Computed values

Calculations on Sc2ZrAl6 (P6/mmm) with optB86b-vdW yield a mean density of states in a window of roughly ±0.2 eV centred on E<sub>F</sub> of 0.337 states/eV per atom.
With r²SCAN, we obtain for a neutral O interstitial in Pb<sub>2</sub>Zr<sub>6</sub>O (P4/mnc) (36-atom cell) a mean density of states in a window of roughly ±0.4 eV centred on E<sub>F</sub> of 0.657 states/eV per atom.
Calculations on IrV<sub>2</sub>Te<sub>6</sub> (C2/m) with HSE06 yield a total magnetic moment per atom of 0.38 μ_B/atom.
With HSEsol, we obtain for RuTiBa<sub>2</sub>O<sub>6</sub> (Cmmm) a largest on-site spin moment of 1.118 μ_B.
Calculations on Sc3Ru3Ge2Si (P-62m) with GGA-PBEsol yield a calculated band gap E<sub>g</sub> of 0.00 eV.
Calculations on zinc blende ZnTe with B3PW91 yield a calculated widest gap in the density of states around E<sub>F</sub> of 2.463 eV and a calculated E<sub>gap</sub> (HOMO-LUMO) of 2.463 eV. Measurements on ZnTe (F-43m) find a band gap of 2.28 eV (zincblende, 300 K).
Calculations on a neutral P vacancy (site 5 of 6) in ordered In<sub>0.75</sub>Al<sub>0.25</sub>P<sub>0.75</sub>As<sub>0.25</sub> (R3m) (48-atom cell) with r²SCAN+rVV10 (remark: doubtful: the moment doesn't fit the electron count, so bands are partly filled on this k-mesh) yield a net spin magnetization integrated over the cell of 0.875 μ_B and a largest on-site spin moment of 0.150 μ_B.
With GGA-PBEsol, we obtain for Ta3Cr (P4/mmm) a mean density of states in a window of roughly ±0.4 eV centred on E<sub>F</sub> of 1.153 states/eV per atom, an arithmetic mean of the Voigt and Reuss shear moduli of 43.44 GPa, a VRH Young's modulus of 122.2 GPa, a second-order elastic constant C<sub>11</sub> of 293.8 GPa, a second-order elastic constant C<sub>12</sub> of 190.1 GPa and a second-order elastic constant C<sub>13</sub> of 174.5 GPa.
With r²SCAN, we obtain for neutral antisite Ni on the Pt sublattice (4-fold site) in Ga<sub>4</sub>NiPt<sub>3</sub>La<sub>2</sub> (P-4m2) (30-atom cell) a mean outward relaxation of the nearest neighbours around the defect of -0.128 Å and a greatest distance moved by any host atom of 0.147 Å.
With MACE-MPA-0 (machine-learned potential), we obtain for Sc2IrO6 (P42/mnm) an incompressibility of 176 GPa.
Calculations on a (010) film of TaHf<sub>5</sub>C<sub>6</sub> (about 15 Å thick ({110} on the underlying cubic axes)) with HSE06 yield a calculated band gap E<sub>g</sub> of 0.00 eV.
With mTASK, we obtain for a sheet of In2S3 (Pbam) (1 layer) a valence band maximum below the vacuum level of 6.85 eV.
Calculations on PdCuZnAl (P4mm) with r²SCAN yield a calculated band gap E<sub>g</sub> of 0.00 eV.
Calculations on a neutral Ag vacancy (9-fold site) in Ag<sub>4</sub>YMg<sub>6</sub> (P-6m2) (33-atom cell) with r²SCAN yield a mean density of states in a window of roughly ±0.4 eV centred on E<sub>F</sub> of 0.405 states/eV per atom.
Calculations on BiPd<sub>3</sub>(1 0 0) surface (Pmma) (7.0 Å film) with HSE12 yield a WF of 4.63 eV.
With r²SCAN+D3(BJ), we obtain for Zr<sub>4</sub>O<sub>4</sub>Te<sub>3</sub>S (Cm) an enthalpy of formation of -2.32 eV/atom.
Calculations on the (001) surface of Nb4Ru5Ir (P-1) (12.2 Å film) with HSE06 yield a mean density of states in a window of roughly ±0.2 eV centred on E<sub>F</sub> of 0.484 states/eV per atom.
With GGA-PBEsol, we obtain for Ir<sub>2</sub>MnTa (P4/mmm) a mean density of states in a window of roughly ±0.4 eV centred on E<sub>F</sub> of 0.744 states/eV per atom, a spin polarization near the Fermi level of -30.12 % and a largest on-site spin moment of 2.053 μ_B.
Calculations on a neutral O vacancy (next to 2 Fe) in SnFe<sub>2</sub>Sr<sub>3</sub>O<sub>9</sub> (P-3) (45-atom cell, from the pure elements) with HSE06 (remark: doubtful: it includes the strain energy of another functional's geometry) yield a formation energy of -0.84 eV.
Calculations on a neutral Ti vacancy (site 1 of 2) in ordered Zr<sub>0.4</sub>Ti<sub>0.6</sub>N (Immm) (50-atom cell, from the pure elements) with r²SCAN+SOC (remark: doubtful: it includes the strain energy of another functional's geometry) yield a formation energy of 2.34 eV.
With HSE06, we obtain for substitutional N on the P site (site 1 of 2) in Ga<sub>7</sub>P<sub>2</sub>As<sub>3</sub>Sb<sub>2</sub> (R3m) (12.5% N) a calculated E<sub>gap</sub> (HOMO-LUMO) of 0.047 eV.
Calculations on tetragonal NbYO<sub>4</sub>(1 0 1) surface (9.3 Å film) with vdW-DF2 (remark: doubtful: it includes the strain energy of another functional's geometry) yield a surface energy of 1.16 J m-2.
With LDA, we obtain for Zn<sub>6</sub>Ni<sub>5</sub>Ir(0 1 0) surface (Cmmm) (6.1 Å film) a WF of 4.52 eV.
Calculations on a neutral Y vacancy in TaYN<sub>2</sub>O (Pmc2<sub>1</sub>) (40-atom cell) with DD-RSH-CAM (remark: doubtful) yield a calculated widest gap in the density of states around E<sub>F</sub> of 2.213 eV. When undoped TaYN2O (alloy, Pnma) is measured, the band gap is 2.1 eV (diffuse reflectance).
With PET-MAD-S 1.6 (machine-learned potential), we obtain for Sc4AgZn2Al (R-3m) an arithmetic mean of the Voigt and Reuss shear moduli of 42.86 GPa, a VRH Young's modulus of 107.7 GPa, a second-order elastic constant C<sub>11</sub> of 144.4 GPa, a second-order elastic constant C<sub>12</sub> of 45.06 GPa, a second-order elastic constant C<sub>13</sub> of 31.36 GPa and a second-order elastic constant C<sub>33</sub> of 159.2 GPa.
With HSE06, we obtain for neutral antisite Co on the Mo sublattice in AlCo<sub>2</sub>Mo (Fm-3m) (32-atom cell, from the pure elements) (remark: doubtful: it includes the strain energy of another functional's geometry) a formation energy of -0.41 eV.
Calculations on RhKCs<sub>2</sub>F<sub>6</sub>(1 1 0) surface (Fm-3m) (12.7 Å film) with vdW-DF3-opt2 yield a valence band maximum below the vacuum level of 4.52 eV.
Calculations on In<sub>5</sub>YLa<sub>4</sub> (P4/mmm) with rev-vdW-DF2 (remark: doubtful: it includes the strain energy of another functional's geometry) yield an enthalpy of formation of -0.54 eV/atom.
Calculations on a sheet of HRhS<sub>2</sub> with LDA yield a valence band maximum below the vacuum level of 5.61 eV.
Calculations on ordered Ta<sub>0.5</sub>Nb<sub>0.5</sub>W<sub>0.5</sub>Mo<sub>0.5</sub>(1 1 0) surface (F-43m) (9.1 Å film) with PET-MAD-S 1.6 (machine-learned potential) yield a surface energy of 2.82 J m-2.
Calculations on Sr<sub>2</sub>GeNAs(0 1 0) surface (P2<sub>1</sub>/m) (3.9 Å film) with LDA yield a valence band maximum below the vacuum level of 3.40 eV.
Calculations on a neutral vanadium vacancy in Mo<sub>7</sub>V (R-3m) (32-atom cell, V-rich) with vdW-DF2 (remark: doubtful: it includes the strain energy of another functional's geometry) yield a formation energy of 2.53 eV.